Computed values

| formula | space group | case | theory | remark | result | experiment |
|---|---|---|---|---|---|---|
| ordered Ba0.5Sr0.5ZrO3 | Pmm2 | - | PBEsol | without LO-TO splitting | top zone-centre optical mode 750 cm^-1 | - |
| Nb2CSb MAX phase | P63/mmc | - | r2SCAN | - | DOS within ~0.2 eV of EF 0.511 states/eV per atom | - |
| RbF | Pm-3m | - | PBE+D3(BJ) | - | shear modulus (VRH average) 14.56 GPa; VRH Young's modulus 37.95 GPa; E − E_rocksalt 75.46 meV atom⁻¹; isotropic Poisson ratio (VRH) 0.303 | RbF (Fm-3m): shear modulus = 12.7 GPa, Poisson's ratio = 0.276 (298.15 K); RbF (NaCl structure, Fm-3m): Young's modulus = 33.35 GPa (polycrystal, 298 K, Voigt-Reuss-Hill average of single-crystal constants, from single-crystal elastic constants) |
| SnSSe | P6_3mc | - | LDA | - | DOS within ~0.2 eV of EF 0.401 states/eV per atom | - |
| CoPtNi6Si4 | Pm | +1.6% uniaxial deformation along [010], cell otherwise fixed | MACE-MPA-0 (machine-learned potential) | - | strain energy per atom 2.864 meV atom⁻¹; longitudinal stress in uniaxial tension (+) or compression (−) 4.935 GPa | - |
| Ti4In2CN | P-3m1 | - | PET-OMat-S (machine-learned potential) | - | V/N 14.9 Å³/atom | - |
| ScAgTi2O6 | I-42m | - | PBEsol | - | lattice parameter along the a axis 5.232 Å; unit-cell parameter c 7.787 Å; ρ_calc 5.369 g/cc; ⟨dNN⟩ 2.026 Å | - |
| RbKS3 | Cmc2_1 | +3% uniaxial deformation along [001], cell otherwise fixed | PBEsol | without LO-TO splitting | top zone-centre optical mode 457 cm^-1 | - |